With PBE, we obtain for AlIn3O6 (R3) a bulk elastic modulus of 163 GPa.
With PBE+D4, we obtain for GaLuO3 (Cm) a volume of 16 Å³ per atom.
With PBE+D3, we obtain for CaMg2Sb2 (P-3m1) a volume of 29 Å³ per atom. In the lab, CaMg2Sb2 (P-3m1) shows a volume of 28.51 Å³/atom (diffraction).
With r2SCAN, we obtain for WMoP3N (Cm) a mean density of states in a window of roughly ±0.2 eV centred on EF of 0.166 states/eV per atom.
Calculations on F3N3Y4 (C2) with PET-MAD-S 1.6 (machine-learned potential) yield a bulk elastic modulus of 103 GPa.
Calculations on FeNi2Pt (Pmmm) (biaxially strained by +0.8% in the (001) plane) with PBEsol yield a maximum first-shell bond length around nickel of 2.739 angstrom and a relative change in the (001) interplanar spacing of -0.761 %.
With PBE+rVV10L, we obtain for GeSiCSn (R3m) (remark: doubtful: it includes the strain energy of another functional's geometry) a formation energy per atom of 0.2 eV atom⁻¹.
With PET-MAD-S 1.6 (machine-learned potential), we obtain for AgCuAl2 (P-6m2) (-1.5% biaxial strain in the (0001) plane, other dimensions held) a lowest zone-centre optic mode frequency (negative when imaginary) of 69.01 1/cm.
With revPBE, we obtain for BaO9Pb2Zr3 (Amm2) a calculated minimum direct band gap of 3.543 eV.
With PET-OMat-S (machine-learned potential), we obtain for HgS (P63mc) a formation energy per atom of -0.1 eV atom⁻¹. Experiment gives HgS (cinnabar, P3121) a formation enthalpy of -13.9 kcal/mol (298 K).
With PBE, we obtain for Ag3CsO2 (P-3m1) (remark: without LO-TO splitting) a maximum zone-center phonon frequency (no LO-TO splitting) of 495 1/cm.
With LDA, we obtain for anatase-type O2Zr an average high-frequency dielectric constant of 4.475, a polarization-averaged long-wavelength refractive index of 2.115 and a birefringence Δn (ne − no) of -0.048. In experiments on O2Zr (cubic, Fm-3m), the refractive index is 2.18 (at 589 nm, cubic zirconia). In experiments on O2Zr (phase not stated), the electronic permittivity is 4.8 (refractive index squared) and the size of the birefringence is 0.07.
Calculations on ZrSn3S8 (C2/m) (+0.5% uniaxial strain along [010]) with PBE0@PBE yield a calculated minimum direct band gap of 2.174 eV.
Calculations on Cd2MgS2Se2Zn (Fmm2) (-1.6% [010] uniaxial strain) with PBE yield a volume of 25 Å³ per atom.
Calculations on C5HfTa4 (C2/m) (-2.4% [010] uniaxial strain) with PBEsol yield a calculated band gap of 0.0 eV.
Calculations on C2SiTi (P63mc) (biaxially strained by -0.8% in the (11-20) plane) with PBE yield a volume of 12 Å³ per atom.
Calculations on CrMo2Sc (P2/m) with PBEsol yield a volume of 15 Å³ per atom.
Calculations on O2Ti-B (uniaxially strained by +1.5% along [010], zero transverse strain) with Buckingham (force field) yield a strain energy of 2.829 meV per atom and a uniaxial stress (+ tensile, − compressive) of 4.934 GPa.
With PBEsol, we obtain for NaAlTe2 (I4/mcm) (at 1 GPa) a CBM effective mass of 0.27 m₀.
With r2SCAN, we obtain for AsCa2RbSe (I-4m2) a D_calc of 2.614 g/cc, a mean nearest-neighbor separation of 2.920 angstrom, an a-axis lattice constant of 4.974 angstrom, a lattice parameter c of 16.41 angstrom and an average Ca-site bond length (3 nearest neighbors) of 2.804 angstrom.
Calculations on As2In5P3 (I-4m2) with GFN1-xTB (tight binding) yield a volume of 27 Å³ per atom.
With SevenNet-l3i5 (machine-learned potential), we obtain for Sc2ZnSn (P4/mmm) (remark: doubtful: it relaxed to a cell whose proportions differ from the given one's by over 8%) a G_VRH of 13.31 GPa, a Hill Young's modulus EH of 37.40 GPa, a c11 of 86.25 GPa, a c12 of 58.87 GPa, a c13 of 61.22 GPa and a c33 of 66.62 GPa.
Calculations on InGa2AsSb2 (Cm) (+2.4% uniaxial strain along [100], other dimensions held) with PBEsol yield a strain energy of 4.860 meV per atom and a uniaxial stress (+ tensile, − compressive) of 2.332 GPa.
With GFN1-xTB (tight binding), we obtain for WZ InP (uniaxially strained by +1.6% along [1-100], zero transverse strain) a lowest zone-centre optic mode frequency (negative when imaginary) of 47.66 1/cm.